GGA-PBEsol gives cubic SrTiO3 ((110) plane strained biaxially by +0.8%) a theoretical smallest direct gap of 2.092 eV. Measurements on unstrained SrTiO3 (cubic perovskite, Pm-3m) find a smallest direct gap of 3.77 eV (single crystal, 300 K, spectroscopic ellipsometry).
PBE0@PBE gives hexagonal La2O3 (P-3m1) ((0001) plane strained biaxially by -1%) (remark: doubtful: the step to a band edge, which was taken from another method's bands, may not hold here) a theoretical smallest direct gap of 6.574 eV. Measurements on La2O3 (C-form, Ia-3) find an optical gap of 5.6 eV (film, onset of strong absorption, UV absorption edge).
HSE06+D3(BJ) gives beta-quartz SiO2 ((0001) plane strained biaxially by -2.4%) a theoretical smallest direct gap of 7.577 eV. Measurements on unstrained SiO2 (P42/mnm) find an optical gap of 8.75 eV (single crystal, 290 K, optical absorption threshold).
PBE0@PBE predicts that CdZn3S4 (cadmium zinc sulfide) (P3m1) has a theoretical smallest direct gap of 3.279 eV. Measurements on Cd0.25Zn0.75S (alloy, P63mc) find a band gap of 3.2 eV (film, optical absorption).
HSE06 predicts that YAl2GaN4 (I4/mmm) has a theoretical smallest direct gap of 2.688 eV.
GW (G₀W₀@LDA) gives MgTiO3 (R3m) a theoretical smallest direct gap of 4.680 eV. Measurements on MgTiO3 (R-3) find a band gap of 3.7 eV (298 K).
AM05 gives a freestanding sheet of PtPdSe2S2 (both in-plane lattice constants changed by +0.8%) a theoretical smallest direct gap of 1.037 eV.
B3LYP gives cubic K2SiF6 (Fm-3m) (+3% biaxial strain in the (001) plane) a theoretical smallest direct gap of 9.349 eV. In the lab, unstrained K2SiF6 (Fm-3m) shows an optical gap of 9.6 eV (powder, 7.3 K, exciton peak in synchrotron VUV luminescence excitation spectrum).
mBJ gives Ag3BS3 (R-3c) a theoretical smallest direct gap of 1.294 eV.
PBE0@PBE gives Ga2S2Te (I41md) ((001) plane strained biaxially by -3.6%) a theoretical smallest direct gap of 3.412 eV.
GFN1-xTB (tight binding) gives TiS3 (titanium sulfide) (P21/m) ((001) plane strained biaxially by +0.75%) a theoretical smallest direct gap of 0.661 eV. Experimentally, unstrained TiS3 (P21/m) has a band gap of 1.3 eV.
GGA-PBE predicts that FeSi-type RuSi (P213) has a theoretical smallest direct gap of 0.330 eV. Experimentally, it has a band gap of 0.26 eV (electrical transport).
TPSS predicts that AlSb (F-43m) has a theoretical smallest direct gap of 1.650 eV. When AlSb (F-43m) is measured, the smallest direct gap is 2.22 eV (300 K, optical).
r2SCAN+D3(BJ) predicts that In4Se3S (P3m1) has a theoretical smallest direct gap of 0.878 eV.
PBE0@PBE gives SiGe (Pmm2) ((001) plane strained biaxially by +2.4%) a theoretical smallest direct gap of 1.417 eV.
GGA-PBE gives brookite TiO2 (Pbca) (uniaxial strain ∥ [010]: -1.5%) a theoretical smallest direct gap of 2.308 eV. Measurements on unstrained TiO2 (brookite, Pbca) find a band gap of 3.2 eV (direct).